1. Ti2Se3 [R-3c], (10-11) surface, 10.3 Å film: LDA calculated VBM–CBM gap 0.00 eV
2. ZrTiNi2Ge2 [R3m], (11-20) surface, 6.0 Å film: r²SCAN+rVV10 calculated VBM–CBM gap 0.00 eV
3. YInSn [P3m1], (11-20) surface, 6.9 Å film: TASK calculated VBM–CBM gap 0.00 eV
4. PdAgS4(010) surface [No. 13], 7.7 Å film: vdW-DF-cx calculated VBM–CBM gap 0.00 eV
5. BaY4In5 [No. 123]: WC calculated VBM–CBM gap 0.00 eV
6. YRu2GeSi(100) surface [No. 107], 6.2 Å film: HSE06 calculated VBM–CBM gap 0.00 eV
7. V2W7(10-10) surface [No. 164], 7.6 Å film: PBEsol calculated VBM–CBM gap 0.00 eV
8. Sc4CoCu3 [No. 123]: HSE06 calculated VBM–CBM gap 0.00 eV
9. PdNiCu2(11-20) surface [No. 166], 6.5 Å film: HSEsol calculated VBM–CBM gap 0.00 eV
10. TaCo2B4(100) surface [No. 71], 7.6 Å film: r2SCAN calculated VBM–CBM gap 0.00 eV
11. Ta5Nb3(110) surface [No. 123], 11.6 Å film: BEEF-vdW calculated VBM–CBM gap 0.00 eV
12. BaPdInSn2, slab model of the (100) surface, about 10 Å thick (on the ordered crystal's own axes), with Ga for the outermost In: HSE12s+SOC calculated VBM–CBM gap 0.00 eV
13. Na5SbO5 [No. 12]: HSE06 calculated VBM–CBM gap 3.44 eV
14. Ti4SiN2 [No. 63]: r2SCAN calculated VBM–CBM gap 0.00 eV
15. BaH4O2Br2 [C2/c]: r2SCAN calculated VBM–CBM gap 5.16 eV
16. AgTeCl2F4 [No. 139]: HSE06 calculated VBM–CBM gap 0.00 eV
17. PdNb2S4Se2 [No. 12], freestanding sheet, 1 layer: LDA calculated VBM–CBM gap 0.00 eV
18. MgYPt4Al2 [No. 166]: HSE06 calculated VBM–CBM gap 0.00 eV
19. In3BP4 [No. 25]: r2SCAN calculated VBM–CBM gap 0.66 eV
20. Mg2LaInSi [No. 107]: PBEsol calculated VBM–CBM gap 0.00 eV
21. Sc5SiSeS4 [No. 12]: vdW-DF2 calculated VBM–CBM gap 0.00 eV
22. Ba2CaTaO6 [No. 12]: HSE06 calculated VBM–CBM gap 0.00 eV
23. Sr2Sb2O2S3 [No. 12]: HSE06 calculated VBM–CBM gap 1.67 eV; vs expt.: Sr2Sb2O2S3 (P21/c): band gap 2.44 eV (powder, diffuse reflectance)
24. Sn2GeSi2(100) surface [No. 12], 10.4 Å film, hydrogen-capped: HSEsol calculated VBM–CBM gap 0.62 eV
25. Fe8In [No. 12]: HSE06 calculated VBM–CBM gap 0.00 eV
26. MgGa2, slab model of the (0001) surface, about 10 Å thick, with Al for the outermost Ga: HSE06 calculated VBM–CBM gap 0.00 eV
27. InAl2N3 [Cc], (010) surface, 4.9 Å film: r²SCAN+D3(BJ) calculated VBM–CBM gap 1.04 eV
28. Bi2Te3 [R3m], sheet, 3 layers: r²SCAN+D4 calculated VBM–CBM gap 0.76 eV; vs expt.: Bi2Te3 (rhombohedral tetradymite, R-3m): band gap 0.14 eV (film, 10 layers, 300 K, ARPES)
29. westerveldite (FeAs), (001) surface plane, 11.8 Å film: HSEsol (remark: not the ground state) calculated VBM–CBM gap 0.00 eV; vs expt.: bulk FeAs (Pnma): band gap 0 eV (metallic, no gap)
30. La4NiPdN4 [No. 65]: HSE06 calculated VBM–CBM gap 0.00 eV
31. LaAu2GaSn [P4/nmm], (100) surface, 6.8 Å film: HISS+SOC calculated VBM–CBM gap 0.00 eV
32. Y3Cu2Zn4(110) surface [No. 12], 7.9 Å film: PBEsol calculated VBM–CBM gap 0.00 eV